Calculated properties

Crystal	Space group	Functional	V/N [A^3/atom]	measured
Li₄Pt₃O₈	R3̄m	r²SCAN	10.6	-
Ba₂CrF₆	Pmmm	r2SCAN+U	21.8	-
Ba₃Pt₂AuAs₃	P6̄2m	r²SCAN	26.6	-
rubidium tetrafluoroaurate	I4/mcm	r2SCAN+rVV10	18.2	volume = 18.86 Å³/atom (diffraction)
NiFe2F6	C2/m	r2SCAN+U	11.2	-
EuAu₂F₈	I422	r²SCAN	15.8	-
Ca₂GdRuO₆	C2/m	r²SCAN	13.2	-
Cs₂Pb₃S₄	Ibam	PBE	38.7	-
RbLiFe₂O₄	Pma2	r2SCAN+U	15.1	-
CsMnCrSe2	P42/mmc	r²SCAN	26.5	-
Ba₂SmCu₃O₆	P4/mmm	r²SCAN	14.9	-
MoRh₂B₂	Cc	r²SCAN	10.9	-
Cs₆Cu₃Cl₁₀	Fmmm	r2SCAN+rVV10	33.0	-
MoSeO₅	Cm	r²SCAN	16.8	-
GeSiH₂	P3m1	r²SCAN	17.9	-
Cu₂TiTe₃	C2/m	PBE	23.9	volume = 22.98 Å³/atom (diffraction)